GGA-PBEsol gives AuUSb$_2$ in P4/nmm, No. 129 a density of states within about 0.4 eV of the Fermi level of 1.649 states/eV per atom and a largest spin moment on one atom of 2.125 μB.
PBEsol+DMFT gives PdRhO$_2$ in R$\bar{3}$m, No. 166 ([0001] axis strained uniaxially by -1.6%) a computed band gap of 0.00 eV. In the lab, unstrained PdRhO2 (R-3m) shows a band gap of 0 eV (metallic, no gap).
HSE gives RhFeMnGe in F$\bar{4}$3m, No. 216 (-2.4% (111) biaxial strain) (remark: doubtful: the cells may be in different spin or electronic states, so their differences needn't come from the stated change) a density of states within about 0.2 eV of the Fermi level of 0.239 states/eV per atom, a spin polarisation near the Fermi level of 40.90 % and a largest spin moment on one atom of 3.756 μB.
BEEF-vdW predicts that IrUSb in F$\bar{4}$3m, No. 216 has a magnetic moment of 0.67 μB/atom.
r²SCAN predicts that Pb$_2$AgAu$_2$Ni$_3$ in Amm2, No. 38 has a lattice constant a of 4.027 Å, a lattice constant b of 6.794 Å, a lattice constant c of 10.75 Å, a density of 12.34 g/cm³ and a mean distance to the nearest neighbour of 2.561 Å.
r2SCAN+D3(BJ)-ATM gives SnTi$_4$SiC$_2$ in P$\bar{6}$m2, No. 187 a density of states within about 0.2 eV of the Fermi level of 0.390 states/eV per atom.
r²SCAN gives Pt$_4$WNb$_3$Si$_4$ in Pm, No. 6 a mean distance from the W site to its 13 nearest neighbours of 2.877 Å.
r2SCAN+rVV10 gives CrMoS4Cl in P4/nmm a formation energy of -0.62 eV/atom.